Crystal & Symmetry & Case & expt. & Functional & Remark & Result \\
\hline
monoclinic Hf$_5$In$_2$ & C2/m, no. 12 & (100) slab, 12.6 Å film & - & HSE12s & - & density of states within about 0.2 eV of the Fermi level 0.875 states/eV per atom \\
tetragonal TaV$_2$Mn$_3$ & P4/mmm, no. 123 & neutral tantalum on the vanadium site, 24-atom cell, from the pure elements & - & r²SCAN & - & formation energy 0.22 eV \\
tetragonal Ti$_3$Bi & I4/mcm, no. 140 & (101) slab, 11.8 Å film & - & HSE & doubtful: it includes the strain energy of another functional's geometry & surface energy 1.39 J/m² \\
triclinic CoPd$_2$Ge$_7$Sb & P1, no. 1 & - & - & GGA-PBEsol & - & theoretical band gap 0.00 eV \\
orthorhombic CsAc$_2$F$_7$ & Cmmm, no. 65 & - & - & PET-MAD-S 1.6 (machine-learned potential) & - & volume 23.0 Å³ per atom \\
orthorhombic Fe$_3$Al$_2$ & Fdd2, no. 43 & (010) slab, 6.1 Å film & - & MACE-MPA-0 (machine-learned potential) & doubtful: the cells may differ in a second way, such as a distortion that only some of them made, so their differences needn't come from the stated change & surface energy 1.82 J/m² \\
Mg2Sn5 & P4/mbm & (100) surface, 10.4 Å film & - & HSE & doubtful: it includes the strain energy of another functional's geometry & surface energy 0.41 J/m² \\
orthorhombic Fe$_3$Ge & Cmcm, no. 63 & - & Fe3Ge (Pm-3m): ordered moment = 2.2 μB (for Fe, by magnetisation measurements) & GGA-PBEsol & - & density of states within about 0.4 eV of the Fermi level 0.861 states/eV per atom; spin polarisation near the Fermi level -22.63 %; largest spin moment on one atom 2.080 μB \\
trigonal Nb$_3$V$_8$Al & P3m1, no. 156 & tantalum incorporated on the vanadium sublattice (site 2 of 4), 1 in 24 & - & r²SCAN & - & substitution energy 0.38 eV \\
3R-WS2 & R3m & - & - & rev-vdW-DF2 & - & elastic constant C44 16.92 GPa; Poisson's ratio (Hill average) 0.212 \\
tetragonal HfPt$_2$Ni & P4/mmm, no. 123 & - & - & r²SCAN & - & density of states within about 0.4 eV of the Fermi level 0.249 states/eV per atom \\
NaMgSb & P4/nmm & - & - & HSE06@PBE & - & theoretical smallest direct gap 1.752 eV \\
tetragonal LiYB$_4$H$_{16}$ & P$\bar{4}$2m, no. 111 & neutral boron vacancy defect, 44-atom cell & - & r²SCAN+D3(BJ) & - & net spin moment of the cell 1 μB; largest spin moment on one atom 0.366 μB \\
FrAlPo2 & C2/c & (001) surface, 12.3 Å film & - & HSE12 & - & theoretical smallest direct gap 2.552 eV \\
orthorhombic SrO$_2$ (strontium dioxide) & Immm, no. 71 & (110) slab, 9.1 Å film & - & HSE & - & theoretical band gap 4.02 eV \\
Mg4As3P5 & P1 & - & - & vdW-DF-cx & - & mean electron effective mass 0.48 electron masses \\
trigonal Zr$_2$Pd$_3$NiAl$_2$ & P3m1, no. 156 & (11$\bar{2}$0) slab, 6.3 Å film & - & r²SCAN+rVV10 & - & surface energy 2.14 J/m² \\
tetragonal La$_2$YNi & P4mm, no. 99 & - & - & GGA-PBEsol & - & elastic Debye temperature 181.8 K \\
Y6In2CO & Fm-3m & B substituting for O, 1 in 4 & - & r²SCAN+D3(BJ)-ATM & - & substitution energy 6.24 eV \\
tetragonal ZrPd$_2$Ag & P4/mmm, no. 123 & - & - & GGA-PBEsol & - & elastic constant C13 107.2 GPa; elastic constant C33 273.4 GPa; elastic constant C44 60.69 GPa; Poisson's ratio (Hill average) 0.355 \\
tetragonal ThRh$_2$B$_2$C & I4/mmm, no. 139 & (100) slab, 5.8 Å film & - & r²SCAN+SOC & - & theoretical band gap 0.00 eV \\
RhNiCu2 & R-3m & (11-20) surface, 6.4 Å film & - & HSE & doubtful & work function 4.37 eV \\
tetragonal Ti$_2$PdZn & I4/mmm, no. 139 & (100) slab, 3.8 Å film & - & r²SCAN & - & surface energy 1.69 J/m² \\
tetragonal Ti$_3$Si$_2$ & P4/mbm, no. 127 & - & - & GGA-PBEsol & - & formation energy -0.84 eV per atom \\
orthorhombic W$_6$Nb$_3$Mo$_3$Pt$_4$ & Fmm2, no. 42 & - & - & PET-OMAD-S (machine-learned potential) & - & transverse speed of sound in a polycrystal 2.143 km/s; elastic Debye temperature 287.2 K \\
La3PSe2 & Immm & (001) surface, 12.8 Å film & - & LDA & - & theoretical band gap 0.00 eV \\
tetragonal Ru$_2$Al$_3$ & I4/mmm, no. 139 & iron incorporated on the aluminum sublattice (next to 6 Al and 8 Ru), 1 in 15 & - & HSE & doubtful: it includes the strain energy of another functional's geometry & substitution energy 1.43 eV \\
Rh2ZnSn4 & R-3m & (10-11) surface, 3.7 Å film & - & r²SCAN+D3(BJ)-ATM & - & surface energy 0.99 J/m² \\
trigonal Ga$_6$P$_3$AsSb$_2$ & P3m1, no. 156 & neutral antimony vacancy defect (site 2 of 2), 36-atom cell, from the pure elements & - & HSE & doubtful: it includes the strain energy of another functional's geometry & formation energy 2.19 eV \\
orthorhombic Zn$_2$Cd$_2$S$_3$Se & Pmm2, no. 25 & - & - & PET-OMat-S (machine-learned potential) & - & formation energy -0.70 eV per atom \\
ilmenite-type MgGeO3 & R-3 & Mn substituting for Mg, 1 in 8 & - & r²SCAN & - & lattice constant a 4.955 Å; lattice constant c 13.81 Å; mean distance from the doped site to its 6 nearest neighbours 2.163 Å; change in volume per atom 0.989 % \\
hexagonal Zr$_3$RhCu$_2$Al$_3$ & P$\bar{6}$2m, no. 189 & - & - & r²SCAN & - & lattice constant a 6.565 Å; lattice constant c 4.046 Å \\